DFT results

Co [Fm-3m] (-1.5% uniaxial strain along [110]) was studied in DFT (r2SCAN), where its net magnetic moment equals 1.82 μB per atom. As measured, unstrained Co (β, Fm-3m) has a saturation moment per atom of 1.751 μB.

Within mBJ, KCrSSe [No. 160] is found to have a net magnetic moment of 0.75 μB per atom.

Within rev-vdW-DF2, FeI2 [P-3m1] is found to have a net magnetic moment of 0.00 μB per atom.

Within PBE+U, CaScMnO4 [No. 19] is found to have a net magnetic moment of 0.00 μB per atom.

Within RPBE, MnS2 [No. 58] is found to have a net magnetic moment of 0.00 μB per atom.

SrRu2TiO6 [No. 123] was studied in DFT (LDA), where its net magnetic moment equals 0.09 μB per atom.

Mn3Co3Pt2 [No. 99] was studied in DFT (LDA) (remark: not the ground state), where its net magnetic moment equals 1.90 μB per atom.

Within revPBE, FeCoNi2 [No. 47] (-2% (001) biaxial strain) is found to have a net magnetic moment of 1.40 μB per atom.

Within DFT (LDA), FeAg [No. 166] (-0.8% (10-10) biaxial strain) is found to have a net magnetic moment of 1.37 μB per atom.

Within DFT-PBEsol, MnGeO3 [No. 161] (5 GPa) (remark: not the ground state) is found to have a net magnetic moment of 1.00 μB per atom.

Within DFT (LDA), CuFe7C2 [P4/mmm] (-1.5% biaxial strain in the (001) plane, other dimensions held) is found to have a net magnetic moment of 1.28 μB per atom.

Sr2GdSb2As2 [No. 43] was studied in PBE+U, where its net magnetic moment equals 0.00 μB per atom.

An ultrathin sheet of VSnSe4 was studied in WC, where its net magnetic moment equals 0.10 μB per atom.

hexagonal AgNiO2 [No. 194] was studied in DFT-PBE, where its net magnetic moment equals 0.24 μB per atom.

Within PBE+U, Gd2NiGa12 [P4/nbm] is found to have a net magnetic moment of 0.00 μB per atom.

Within PBE+U, SrTlMnO3 [Cmce] is found to have a net magnetic moment of 0.67 μB per atom.

Co2BO3F [No. 62] was studied in DFT (r2SCAN), where its net magnetic moment equals 0.00 μB per atom.

Within DFT-PBE, CrNbO4 [Cmmm] is found to have a net magnetic moment of 0.50 μB per atom.

Within SCAN, NiFe [No. 166] is found to have a net magnetic moment of 1.74 μB per atom. Experiment gives Fe0.5Ni0.5 (alloy, Fm-3m) a saturation moment per atom of 1.69 μB (experimental value quoted from Swartzendruber et al.).

FeCoPdNi [No. 25] was studied in DFT-PBE, where its net magnetic moment equals 1.38 μB per atom. Measurements on Fe0.25Co0.25Ni0.25Pd0.25 (alloy, Fm-3m) find a saturation moment per atom of 1.478 μB (magnetization isotherm at 50 K).

GdScO3 [P3m1] was studied in DFT-PBE, where its net magnetic moment equals 1.40 μB per atom.

Co5PdNi [Cm] (-2% biaxial strain in the (001) plane) was studied in DFT-PBE, where its net magnetic moment equals 1.34 μB per atom.

Au2IrV2C5 [Imm2] was studied in DFT-PBE, where its net magnetic moment equals 0.00 μB per atom.

Within DFT (LDA), Nb2MnB2 [No. 127] is found to have a net magnetic moment of 0.06 μB per atom.